First-principles data

rhombohedral Mg₄ZnO₅ in R3̄m, no. 166 (at 12 GPa) was studied in r2SCAN, where its lattice parameter a equals 2.920 Å, its length of lattice vector c equals 35.73 Å, its mass density equals 4.581 g cm⁻³, its average nearest-neighbour interatomic distance equals 2.058 Å, its d_min(O–first shell) equals 2.045 Å and its longest O bond length in the first coordination shell equals 2.096 Å.
Within r2SCAN, SnGe4 in R3m (at 3 GPa) is found to have a lattice parameter a of 4.086 Å, a length of lattice vector c of 50.13 Å, a mass density of 5.624 g cm⁻³, an average nearest-neighbour interatomic distance of 2.471 Å, a d_min(Ge–first shell) of 2.420 Å and a longest Ge bond length in the first coordination shell of 2.614 Å.
Within r2SCAN, triclinic CdInAlSe₃Te in P1, no. 1 (+2.4% uniaxial strain along [100]) is found to have a lattice parameter a of 6.028 Å, a unit-cell parameter b of 5.916 Å, a length of lattice vector c of 7.078 Å, a mass density of 4.979 g cm⁻³, an average nearest-neighbour interatomic distance of 2.509 Å and a d_min(Al–first shell) of 2.407 Å.
Within HSE06, Rb2KAu3Bi2 in R-3m (at 2 GPa) is found to have a lattice parameter a of 6.319 Å, a length of lattice vector c of 21.94 Å, a mass density of 8.004 g cm⁻³ and an average nearest-neighbour interatomic distance of 3.091 Å.
In7As6Sb in R3m was studied in r2SCAN, where its lattice parameter a equals 4.366 Å, its length of lattice vector c equals 74.88 Å, its mass density equals 5.540 g cm⁻³ and its average nearest-neighbour interatomic distance equals 2.655 Å.
orthorhombic Sc₂AlN₃ in Immm, no. 71 (+2.4% uniaxial strain along [010]) was studied in HSE06, where its lattice parameter a equals 3.050 Å, its unit-cell parameter b equals 4.539 Å, its length of lattice vector c equals 9.135 Å, its mass density equals 4.173 g cm⁻³, its average nearest-neighbour interatomic distance equals 2.117 Å and its d_min(Al–first shell) equals 2.080 Å.
triclinic TaNbAs₄ in P1, no. 1 was studied in r2SCAN, where its lattice parameter a equals 3.418 Å, its unit-cell parameter b equals 4.986 Å, its length of lattice vector c equals 7.056 Å, its mass density equals 8.752 g cm⁻³, its average nearest-neighbour interatomic distance equals 2.605 Å and its average distance between As and its 6 nearest neighbours equals 2.732 Å.
Ga2AlN3 in Imm2 (+1% biaxial strain in the (001) plane) was studied in r2SCAN, where its lattice parameter a equals 3.185 Å, its unit-cell parameter b equals 9.557 Å, its length of lattice vector c equals 4.407 Å, its mass density equals 5.160 g cm⁻³, its average nearest-neighbour interatomic distance equals 1.913 Å and its d_min(Al–first shell) equals 1.889 Å.
Within r²SCAN+D3(BJ), trigonal ZrPtSSe₃ in P3m1, no. 156 is found to have a lattice parameter a of 3.712 Å, a length of lattice vector c of 11.51 Å, a mass density of 6.714 g cm⁻³ and an average nearest-neighbour interatomic distance of 2.556 Å.
rhombohedral Ga₃AlPAs₃ in R3m, no. 160 (at 4 GPa) was studied in HSE06, where its lattice parameter a equals 3.917 Å, its length of lattice vector c equals 38.40 Å, its mass density equals 4.801 g cm⁻³, its average nearest-neighbour interatomic distance equals 2.385 Å, its d_min(As–first shell) equals 2.406 Å and its longest As bond length in the first coordination shell equals 2.423 Å.
Within r2SCAN, rhombohedral Cd₄BeTe₅ in R3m, no. 160 (-1% uniaxial strain along [0001]) is found to have a lattice parameter a of 4.522 Å, a length of lattice vector c of 55.25 Å, a mass density of 5.585 g cm⁻³, an average nearest-neighbour interatomic distance of 2.716 Å, a d_min(Te–first shell) of 2.417 Å and a longest Te bond length in the first coordination shell of 2.818 Å.
hexagonal palladium monotelluride was studied in r2SCAN, where its lattice parameter a equals 4.184 Å, its length of lattice vector c equals 5.736 Å, its mass density equals 8.938 g cm⁻³, its average nearest-neighbour interatomic distance equals 2.809 Å, its d_min(Pd–first shell) equals 2.809 Å and its longest Pd bond length in the first coordination shell equals 2.868 Å. When PdTe (P63/mmc) is measured, a = 4.152, c = 5.671 Å (NiAs-type hexagonal, powder X-ray diffraction) and the density is 9.18 g/cm³ (kotulskite, nickeline type).
Within r2SCAN, orthorhombic BaSr₂CaSe₄ in Cmmm, no. 65 (+1.5% biaxial strain in the (010) plane) is found to have a lattice parameter a of 9.030 Å, a unit-cell parameter b of 12.51 Å, a length of lattice vector c of 4.506 Å, a mass density of 4.364 g cm⁻³, an average nearest-neighbour interatomic distance of 3.088 Å and a d_min(Sr–first shell) of 3.130 Å.
Within r2SCAN, orthorhombic InAlN₂ in Pmn2₁, no. 31 (+0.8% uniaxial strain along [010]) is found to have a lattice parameter a of 3.286 Å, a unit-cell parameter b of 5.908 Å, a length of lattice vector c of 5.269 Å, a mass density of 5.513 g cm⁻³, an average nearest-neighbour interatomic distance of 1.949 Å and a d_min(N–first shell) of 1.870 Å.
tetragonal BaSrCuO₂Se in I4/mmm, no. 139 (+1% biaxial strain in the (001) plane) was studied in r2SCAN, where its lattice parameter a equals 5.671 Å, its length of lattice vector c equals 14.41 Å, its mass density equals 5.727 g cm⁻³, its average nearest-neighbour interatomic distance equals 2.447 Å, its d_min(Ba–first shell) equals 2.717 Å and its longest Ba bond length in the first coordination shell equals 2.717 Å.
Within r²SCAN+rVV10, rhombohedral germanium(II) sulfide in R3̄m, no. 166 is found to have a lattice parameter a of 3.608 Å, a length of lattice vector c of 22.60 Å, a mass density of 4.094 g cm⁻³, an average nearest-neighbour interatomic distance of 2.419 Å and an average distance between S and its 3 nearest neighbours of 2.419 Å. Experimentally, GeS (amorphous) has a density of 3.31 g/cm³ (red-brown form, specific gravity).
Within r2SCAN, InAl2N3 in P-3m1 (+1% uniaxial strain along [1-100]) is found to have a lattice parameter a of 3.021 Å, a length of lattice vector c of 7.447 Å, a mass density of 5.987 g cm⁻³, an average nearest-neighbour interatomic distance of 2.092 Å, a d_min(N–first shell) of 2.052 Å and a longest N bond length in the first coordination shell of 2.278 Å.
Within r2SCAN, tetragonal Rb₂SeCl₄IBr in I4mm, no. 107 (+2.4% biaxial strain in the (110) plane) is found to have a lattice parameter a of 7.503 Å, a length of lattice vector c of 10.51 Å, a mass density of 3.362 g cm⁻³, an average nearest-neighbour interatomic distance of 2.763 Å, a d_min(Se–first shell) of 2.419 Å and a longest Se bond length in the first coordination shell of 2.773 Å.
orthorhombic Rb₂AuCl in Cmcm, no. 63 was studied in HSE06, where its lattice parameter a equals 4.783 Å, its unit-cell parameter b equals 26.32 Å, its length of lattice vector c equals 4.832 Å, its mass density equals 4.405 g cm⁻³ and its average nearest-neighbour interatomic distance equals 3.199 Å.
rocksaline MgMoN₂ (+2.4% biaxial strain in the (11-20) plane) was studied in r2SCAN, where its lattice parameter a equals 2.956 Å, its length of lattice vector c equals 10.77 Å, its mass density equals 6.144 g cm⁻³, its average nearest-neighbour interatomic distance equals 2.138 Å, its d_min(N–first shell) equals 2.125 Å and its longest N bond length in the first coordination shell equals 2.212 Å. Measurements on unstrained MgMoN2 (P63/mmc) find a = 2.911, c = 10.55 Å (powder XRD).
Within r2SCAN, Al2B3N5 in Imm2 (at 3 GPa) is found to have a lattice parameter a of 2.749 Å, a unit-cell parameter b of 13.68 Å, a length of lattice vector c of 3.989 Å, a mass density of 3.464 g cm⁻³, an average nearest-neighbour interatomic distance of 1.633 Å and a d_min(N–first shell) of 1.575 Å.
Within r2SCAN, cubic CrAl₄ in Im3̄m, no. 229 is found to have a lattice parameter a of 5.663 Å, a mass density of 2.925 g cm⁻³ and an average nearest-neighbour interatomic distance of 2.452 Å.
Within PBEsol, CsLi2As in R-3m is found to have a lattice parameter a of 4.463 Å, a length of lattice vector c of 18.46 Å, a mass density of 3.468 g cm⁻³ and an average nearest-neighbour interatomic distance of 2.777 Å.
triclinic CsRbHOCl in P1, no. 1 (-0.75% biaxial strain in the (001) plane) was studied in r2SCAN, where its lattice parameter a equals 4.454 Å, its unit-cell parameter b equals 4.451 Å, its length of lattice vector c equals 7.013 Å, its mass density equals 3.316 g cm⁻³, its average nearest-neighbour interatomic distance equals 2.095 Å and its d_min(Cl–first shell) equals 2.848 Å.
tetragonal Ag₂CuTaTe₄ in P4̄2m, no. 111 (at 1.5 GPa) was studied in r2SCAN, where its lattice parameter a equals 6.273 Å, its length of lattice vector c equals 5.939 Å, its mass density equals 6.896 g cm⁻³, its average nearest-neighbour interatomic distance equals 2.614 Å, its d_min(Te–first shell) equals 2.551 Å and its longest Te bond length in the first coordination shell equals 2.736 Å.
Within r²SCAN+rVV10, Mo4S3SeTe4 in P3m1 (-1.6% biaxial strain in the (0001) plane) is found to have a lattice parameter a of 3.308 Å, a length of lattice vector c of 27.02 Å, a mass density of 6.935 g cm⁻³, an average nearest-neighbour interatomic distance of 2.569 Å, a d_min(S–first shell) of 2.429 Å and a longest S bond length in the first coordination shell of 2.436 Å.
cubic ZrMoZn₄ in F4̄3m, no. 216 (+0.5% biaxial strain in the (111) plane) was studied in r2SCAN, where its lattice parameter a equals 7.119 Å, its mass density equals 8.259 g cm⁻³, its average nearest-neighbour interatomic distance equals 2.645 Å, its d_min(Zn–first shell) equals 2.495 Å, its longest Zn bond length in the first coordination shell equals 2.541 Å and its out-of-plane strain normal to (111) equals -0.328 %.
Within r2SCAN, V2GaC in P63/mmc is found to have a lattice parameter a of 2.917 Å, a length of lattice vector c of 12.79 Å, a mass density of 6.471 g cm⁻³ and an average nearest-neighbour interatomic distance of 2.180 Å. Measurements on V2GaC (P63/mmc) find a = 2.937, c = 12.875 Å (295 K, powder XRD) and a density of 6.39 g/cm³ (theoretical density from lattice parameters).
Within r2SCAN, cubic rhenium(VI) oxide in Pm3̄m, no. 221 is found to have a lattice parameter a of 3.747 Å, a mass density of 7.394 g cm⁻³, an average nearest-neighbour interatomic distance of 1.873 Å, a d_min(Re–first shell) of 1.873 Å and a longest Re bond length in the first coordination shell of 1.873 Å. When it is measured, a = 3.75 Å (cubic DO9 perovskite-like, 12 K, neutron powder diffraction) and the density is 7.43 g/cm³.
fergusonite LaNbO4 in C2/c was studied in r2SCAN, where its lattice parameter a equals 7.399 Å, its unit-cell parameter b equals 11.56 Å, its length of lattice vector c equals 5.240 Å, its mass density equals 5.853 g cm⁻³, its average nearest-neighbour interatomic distance equals 1.973 Å and its lattice parameter β (conventional cell) equals 131.5 °. Experimentally, LaNbO4 (C2/c) has a = 7.358, b = 11.538, c = 5.213 Å (single crystal, single-crystal X-ray diffraction, on the paper's own axes) and a density of 5.906 g/cm³ (monoclinic, powder, X-ray density, XRD unit cell).
Within r2SCAN, cubic PtAlSn in F4̄3m, no. 216 is found to have a lattice parameter a of 6.166 Å, a mass density of 9.656 g cm⁻³ and an average nearest-neighbour interatomic distance of 2.670 Å.
monoclinic CuBSe₂ in C2/m, no. 12 was studied in r2SCAN, where its lattice parameter a equals 10.10 Å, its unit-cell parameter b equals 7.262 Å, its length of lattice vector c equals 4.067 Å, its mass density equals 5.196 g cm⁻³, its average nearest-neighbour interatomic distance equals 2.056 Å and its lattice parameter β (conventional cell) equals 95.25 °.